First-principles data

cubic praseodymium titanate (space group Fd-3m) was studied in r2SCAN, where its heat of formation equals -3.52 eV per atom.
Within r2SCAN, monoclinic Sc6SiS5 (space group C2/m) is found to have a rigidity modulus of 62 GPa and an elastic modulus of 154 GPa.
Within Boltzmann equation in r2SCAN+rVV10, tetragonal ordered Hg0.5Zn0.5GeAs2 (space group I-4) is found to have a wave-like tunneling fraction of the lattice thermal conductivity at room temperature from the Boltzmann transport equation with r2SCAN of 1.88 % and a mean fractional phonon linewidth at room temperature from r²SCAN Boltzmann transport calculations of 1.38 %.
Within r2SCAN+rVV10 with the gap of HSE06, with independent particles, cubic ordered In0.75Al0.25As (space group P-43m) (gap: HSE06, wavelength: 193, period: 100, width: 30, height: 300) is found to have an optical constant n of the film at a wavelength of 193 nm of 1.58 and a 193 nm k value of the film of 2.61.
tetragonal AlMg2CuSe4 (space group I-42m) was studied in perturbation theory (r2SCAN), where its ε_∞ (AMSET input) equals 5.4.
rhombohedral Al3MnTa2 (space group R-3m) was studied in r2SCAN, where its net magnetic moment μ equals 0.00 μB per atom.
Within a fit to the RPA's screening (on r2SCAN's bands), In2SnTe (space group I-42d) is found to have an inverse screening length of 1.08 Å⁻¹.
Within r2SCAN, monoclinic calcium gallate (space group P21) is found to have an optical permittivity ε_opt of 3.27.
Within r2SCAN+rVV10, rhombohedral Ni8P3 (space group R-3c) is found to have a rigidity modulus of 60 GPa and an elastic modulus of 165 GPa.
Within vdW-DF-cx, trigonal Y2N (space group P-3m1) is found to have a net magnetic moment μ of 0.00 μB per atom.
Within r2SCAN, orthorhombic potassium perchlorate is found to have an ω_max(Γ) without LO-TO splitting of 1194 cm^-1, a strongest IR line intensity at 770–1250 cm⁻¹ normalized to the sum over the entire spectrum of 30 %, a maximum IR mode intensity (770–1250 cm⁻¹) of 630 km/mol per formula unit, a volume-normalized sum of IR mode intensities from 770 to 1250 cm⁻¹ of 20.03 km/mol per Å³ and a wavenumber of the most intense infrared band in the 770–1250 cm⁻¹ region of 1077 cm^-1.
Ba2HfS4 (space group I4/mmm) was studied in HSE06, where its computed direct gap E_g^dir equals 1.78 eV and its computed band gap including spin-orbit coupling equals 1.62 eV.
monoclinic TiNi4Li3O8 (space group C2/m) was studied in r2SCAN, where its net magnetic moment μ equals 0.19 μB per atom.
Within Boltzmann equation in r2SCAN, In2Ga4O9 (space group P-3c1) is found to have a wave-like tunneling fraction of the lattice thermal conductivity at room temperature from the Boltzmann transport equation with r2SCAN of 10.00 %, a ratio of maximum to minimum directional lattice thermal conductivity at room temperature from the Boltzmann transport equation with the r2SCAN functional of 1.37, a r2SCAN BTE phonon thermal conductivity κ_ph in the direction of poorest heat conduction at room temperature of 6.34 W m-1 K-1, a mean fractional phonon linewidth at room temperature from r²SCAN Boltzmann transport calculations of 2.30 % and a κ_l,avg (300 K, phonon BTE, r2SCAN) of 7.12 W m-1 K-1.
The (201) face of tetragonal CuSmSb2 (space group P4/nmm) was studied in PBEsol, where its specific surface energy equals 0.98 J m-2.
Within r2SCAN+rVV10, orthorhombic ordered Cd0.5Zn0.5S (space group Pmn21) is found to have a heat of formation of -0.87 eV per atom.
cubic BiBa3O (space group Pm-3m) was studied in Ziman's formula (on r2SCAN's electron-phonon coupling, with PBEsol's spin-orbit correction), where its (1/ρ)(dρ/dT) of the phonon-limited resistivity at room temperature in r2SCAN with any SOC correction equals 0.346 % per K.
The (001) face of monoclinic Zr2RaO5 (space group C2/m) was studied in r2SCAN, where its specific surface energy equals 0.82 J m-2.
orthorhombic PtCeSi2 (space group Cmcm) was studied in r2SCAN, where its heat of formation equals -1.07 eV per atom.
Within vdW-DF-cx, EuGe2-type CaSi2 (space group P-3m1) is found to have a density ρ of 2.54 g/cm^3, a decomposition energy (negative if stable) of 14 meV/atom and a D(E_F) of 0.18 per eV per atom. As measured, CaSi2 (R-3m) has a density of 2.5 g/cm³ (298 K).
Within r2SCAN, indium antimonide is found to have a net magnetic moment μ of 0.00 μB per atom.
hexagonal Al2RaO4 (space group P6322) was studied in Boltzmann equation in r2SCAN, where its wave-like tunneling fraction of the lattice thermal conductivity at room temperature from the Boltzmann transport equation with r2SCAN equals 23.98 %, its κ_ph anisotropy (most conductive over least conductive direction) at room temperature in r2SCAN equals 2.14, its minimum over directions of the r2SCAN lattice thermal conductivity (LTC) at room temperature equals 1.78 W m-1 K-1, its r2SCAN average phonon linewidth-to-frequency ratio at room temperature equals 5.6 % and its κ_l,avg (300 K, phonon BTE, r2SCAN) equals 2.45 W m-1 K-1.
Mg2SiO4 (space group Fd-3m) was studied in Boltzmann equation in r2SCAN, where its wave-like tunneling fraction of the lattice thermal conductivity at room temperature from the Boltzmann transport equation with r2SCAN equals 1.98 %, its ratio of maximum to minimum directional lattice thermal conductivity at room temperature from the Boltzmann transport equation with the r2SCAN functional equals 1.00, its r2SCAN BTE phonon thermal conductivity κ_ph in the direction of poorest heat conduction at room temperature equals 33.17 W m-1 K-1, its mean fractional phonon linewidth at room temperature from r²SCAN Boltzmann transport calculations equals 0.79 %, its κ_l,avg (300 K, phonon BTE, r2SCAN) equals 33.17 W m-1 K-1 and its average lattice thermal conductivity at room temperature for a grain size of 20 nm (r2SCAN) equals 10.42 W m-1 K-1. In the lab, Mg2SiO4 (forsterite, Pnma) shows a thermal conductivity of 3.35 W/(m K) (298 K, substrate ceramic).
Within HSE06, tetragonal CdBaPF (space group P4/nmm) is found to have a computed direct gap E_g^dir of 1.86 eV, a density ρ of 5.52 g/cm^3 and a decomposition energy (negative if stable) of 7 meV/atom.
Within r2SCAN, the (10-12) surface of Ti5Si3N (space group P63/mcm) is found to have a specific surface energy of 2.28 J m-2.
urea (CH4ON2) (space group P-421m) was studied in r2SCAN, where its atomic volume equals 9.1 Å3/atom. Experimentally, CH4ON2 (P-421m) has a volume of 9.12 Å³/atom (100 K, diffraction).
rhombohedral HgP (space group R-3m) was studied in r2SCAN+rVV10, where its atomic volume equals 23.0 Å3/atom.
Within r2SCAN+rVV10, orthorhombic ZnNi2La2 (space group Immm) is found to have a bulk modulus B of 78 GPa.
Within Meep, on r2SCAN, orthorhombic TlDy3S (space group Pnma) is found to have a 365 nm extinction ratio as a wire-grid polarizer of 16.8 dB and a wire grid polarizer transmission (365 nm) of 64 %.
The (101) face of orthorhombic InZn3CuS5 (space group C2221) was studied in r2SCAN, where its ionisation energy equals 5.41 eV.
Within r2SCAN, monoclinic Mg6SeS5 (space group C2/m) is found to have a heat of formation of -1.63 eV per atom.
chalcopyrite cadmium silicon arsenide was studied in HSE06, where its maximum directional lattice thermal conductivity κ_lat at room temperature (BTE with HSE06 force constants) equals 8.77 W m-1 K-1.